Simulation summary

cubic rubidium magnesium fluoride by PET-MAD-S 1.6 (machine-learned potential) => volume 13.3 Å³/atom
Cd2MgS2Se (space group P3m1) by PBE => volume 26.3 Å³/atom
InBP₂ (space group R3m, rhombohedral), ε_biax = +2.4% in the (0001) plane by PET-OMAD-S (machine-learned potential) => volume 18.4 Å³/atom
ScAlN₂ (scandium aluminum nitride) (space group P3m1, trigonal) by LDA => volume 11.9 Å³/atom
Na₃CrO₃ (sodium chromium oxide) (space group P2₁3, cubic) by PBE+U => volume 17.4 Å³/atom
SnSi₂O₆ (space group C222, orthorhombic), [010] axis strained uniaxially by +2.4% by rigid-ion Morse (force field) => volume 16.9 Å³/atom
Bi₈Te₉ (bismuth telluride) (space group R-3m, rhombohedral) by GFN1-xTB (tight binding) => volume 30.7 Å³/atom; vs experimental value: volume 34.02 Å³/atom (diffraction)
GaCu2 (space group I4/mmm) by PBEsol => volume 12.5 Å³/atom
zinc-blende gallium phosphide by PBE => volume 20.9 Å³/atom; vs experimental value: volume 20.24 Å³/atom (diffraction)
Mg3ZnO4 (space group Cmmm) by PBEsol => volume 9.4 Å³/atom
beta-quartz silica, ε_biax = -0.75% in the (10-10) plane by PBE+D3(BJ) => volume 13.7 Å³/atom; vs experimental value: unstrained SiO2 (P6222): volume 13.23 Å³/atom (diffraction)
tetragonal hafnia, [100] axis strained uniaxially by +0.8% by PBEsol => volume 11.0 Å³/atom; vs experimental value: unstrained HfO2 (P21/c): volume 11.53 Å³/atom (diffraction)
Ni-Cu-Sn compound Ni₂CuSn (space group F-43m, cubic) by LDA => volume 12.4 Å³/atom; vs experimental value: Ni2CuSn (Fm-3m): volume 13.05 Å³/atom (diffraction)
GaInPSb (space group R3m, rhombohedral) by PET-OMat-S (machine-learned potential) => volume 28.4 Å³/atom
Cs2IBr (space group Fm-3m) by LAK => volume 45.2 Å³/atom
Al₃O₄ (aluminum oxide) (space group Imma, orthorhombic), under 3 GPa by r²SCAN => volume 9.4 Å³/atom
Ta₃TiC₄ (tantalum titanium carbide) (space group Pmmm, orthorhombic), [010] axis strained uniaxially by +1.5% by LDA => volume 10.6 Å³/atom
TiW2Al (space group Fm-3m) by PBEsol => volume 15.3 Å³/atom
Sc₂In₃AlN₆ (scandium indium aluminum nitride) (space group Pm, monoclinic) by PBEsol => volume 11.5 Å³/atom
Al₂GaB₂As₅ (space group Imm2, orthorhombic), [100] axis strained uniaxially by -1% by r²SCAN => volume 18.8 Å³/atom
In₂PSb (space group P3m1, trigonal) by r²SCAN => volume 30.3 Å³/atom
Ga₄Tl₄Se₆TeS (space group Amm2, orthorhombic) by PET-MAD-S 1.6 (machine-learned potential) => volume 27.0 Å³/atom
InGa₂YN₄ (indium gallium yttrium nitride) (space group P3m1, trigonal) by PBEsol => volume 14.0 Å³/atom
Cd₂SeTe (space group R3m, rhombohedral), ε_biax = +1.5% in the (0001) plane by PBE => volume 33.5 Å³/atom